Q: What does GGA-PBEsol give for TiNiCo₂Si₂ (Pmc2₁) (1/1 superlattice)?
A: The formation energy is -0.66 eV/atom.

Q: What does MACE-MPA-0 (machine-learned potential) give for Ga₆As₄BiSb (Pmn2₁) (2/2 superlattice)?
A: The Hill shear modulus is 24.72 GPa and the isotropic Young's modulus in the Voigt–Reuss–Hill (VRH) scheme is 63.80 GPa.

Task: estimate the DFT-LDA result for a two-dimensional (2D) nanosheet of CdCl₂ (2L, θ = 180°, Cl atop Cd).
Answer: electron affinity χ 4.31 eV

Task: estimate the r2SCAN+D3(BJ) result for a sheet of Sb2SeTe2 (two layers, turned 180°, Te over Se).
Answer: calculated E_gap 0.42 eV

Task: estimate the GGA-PBEsol result for TaSF₂ (P4/mmm).
Answer: V/N 19.1 A^3/atom

Task: estimate the r2SCAN meta-GGA result for KGeSb (P63mc).
Answer: formation energy -0.33 eV/atom

Task: estimate the PW91 result for CaBrCl (F4̄3m) (1/1 superlattice).
Answer: V/N 28.0 A^3/atom

Task: estimate the r2SCAN meta-GGA result for Sn2GeSiO8 (Cmmm).
Answer: V/N 10.3 A^3/atom

Task: estimate the PBE+D3(BJ) result for a sheet of NiClBr (two layers, turned 180°, Cl over Cl).
Answer: unit-cell edge length a 3.550 Å, average distance from each atom to its closest neighbor 2.445 Å, thickness excluding van der Waals radii 8.644 Å and interlayer separation d (center to center) 5.915 Å

Q: What does HSE03 give for ordered W₀.₅Mo₀.₅SeS (P3m1) (4/4 superlattice)?
A: The calculated E_gap is 0.92 eV.
Experimentally, W0.5Mo0.5SeS (alloy, P63/mmc) has an optical gap of 1.74 eV (nanostructure, UV-Vis absorbance).

Task: estimate the PW91 result for Nb₂Mo₄IrPt (Pm) (remark: doubtful: it includes the strain energy of another functional's geometry).
Answer: formation energy -0.22 eV/atom

Q: What does PW91 give for a two-dimensional (2D) nanosheet of WSe₂ (2L, θ = 180°, Se atop W)?
A: The calculated E_gap is 1.39 eV.

Q: What does GGA-PBE give for Rb2Au6P2IBr (P3m1) (2 + 2 superlattice)?
A: The formation energy is -0.34 eV/atom.

Q: What does GGA-PBEsol give for AgPb (P4/mmm) (1/1 superlattice)?
A: The formation energy is 0.09 eV/atom.

Q: What does SevenNet-0+D3(BJ) (machine-learned potential) give for NaNbO₃ (Amm2)?
A: The V/N is 12.8 A^3/atom.
When NaNbO3 (Pbcm) is measured, the volume is 11.88 Å³/atom (diffraction).

Q: What does RPBE+D3 give for ordered CuIn₀.₅Ga₀.₅O₂ (P3̄m1) (1/1 superlattice)?
A: The electron effective mass m* is 0.45 mₑ.

Q: What does PET-OMat-S (machine-learned potential) give for Fe6NiPt (P4/mmm) (2 + 2 superlattice) (remark: doubtful: it relaxed to a cell whose proportions differ from the given one's by over 8%)?
A: The formation energy is -0.02 eV/atom.

Task: estimate the GGA-PBE result for YAl₂Si₂ (P3̄m1).
Answer: average DOS within approximately ±0.4 eV of the Fermi level 0.305 states/eV per atom

Q: What does MACE-MPA-0 (machine-learned potential) give for Ni₂SnBi (P6̄m2) (1/1 superlattice)?
A: The formation energy is -0.12 eV/atom.

Task: estimate the SCAN result for CsTlCl₃ (Fm3̄m).
Answer: V/N 34.3 A^3/atom

Q: What does DFT-LDA give for a two-dimensional (2D) nanosheet of AsSbSe₂Te (remark: doubtful)?
A: The electron affinity χ is 4.71 eV.

Task: estimate the PBE+D3(BJ) result for MoVS₂TeSe (P3m1) (2/2 superlattice).
Answer: calculated E_gap 0.00 eV

Task: estimate the rSCAN result for BaMg₂Bi₂ (P3̄m1) (remark: doubtful: it includes the strain energy of another functional's geometry).
Answer: formation energy -0.79 eV/atom

Q: What does PW91 give for cubic CsPbF₃ (Pm3̄m) (remark: doubtful: it includes the strain energy of another functional's geometry)?
A: The formation energy is -2.53 eV/atom.

Q: What does optB88-vdW give for NiAs-type NiBi (P63/mmc) (remark: doubtful: it includes the strain energy of another functional's geometry)?
A: The formation energy is -0.02 eV/atom.
In experiments on it, the formation enthalpy is -1.85 kcal/mol (298 K).

Q: What does GGA-PBE give for ordered Ge₀.₅Sn₀.₅S₀.₅Se₀.₅ (P4/mmm)?
A: The formation energy is -0.25 eV/atom.

Task: estimate the DFT-LDA result for FeCo2CSn (P4/mmm).
Answer: net magnetic moment μ 0.00 μ_B/atom

Q: What does GGA-PBE give for a two-dimensional (2D) nanosheet of ZrS₂ (bilayer, 180° twist, S on top of S)?
A: The valence band maximum below the vacuum level is 6.36 eV.

Q: What does GGA-PBE give for ordered Zr₀.₅Ti₀.₅N (P3̄m1) (2/2 superlattice)?
A: The V/N is 10.9 A^3/atom.

Q: What does r2SCAN+rVV10 give for a two-dimensional (2D) nanosheet of CdF₂?
A: The electron affinity χ is 4.76 eV.

Task: estimate the GGA-PBEsol result for Co₂PdPtNi₂ (P3m1) (1/1 superlattice).
Answer: average DOS within approximately ±0.4 eV of the Fermi level 1.193 states/eV per atom, near-E_F spin polarization -64.35 % and largest on-site spin moment 1.812 Bohr magnetons

Q: What does MACE-MPA-0 (machine-learned potential) give for ordered W₀.₅Mo₀.₅Ni₃ (P6̄m2)?
A: The V/N is 12.0 A^3/atom.